[r²SCAN+D3(BJ)-ATM] BaSr2AlO4F (space group I4/mcm), under biaxial strain of -0.8% in the (110) plane: volume per atom = 14.5 Å3/atom
[PBEsol] Lu2SnO (space group P4/nmm), +4.5% uniaxial strain parallel to [110]: volume per atom = 20.7 Å3/atom
[PBEsol] Si5C2Ge3 (space group R3m): volume per atom = 16.4 Å3/atom
[r²SCAN-L] Nb2Ga3 (space group P-1): volume per atom = 16.4 Å3/atom
[r²SCAN+rVV10] HfTiSnS6 (space group P3m1): volume per atom = 21.6 Å3/atom
[EAM (force field)] Ta2Co (space group I4/mcm), +1.5% uniaxial strain parallel to [110]: volume per atom = 15.8 Å3/atom [measured: unstrained Ta2Co (I4/mcm): volume = 15.49 Å³/atom (diffraction)]
[r2SCAN] CrFe2Al (space group P4/mmm): volume per atom = 11.0 Å3/atom
[r2SCAN] In5GaP2As4 (space group P4mm): volume per atom = 21.7 Å3/atom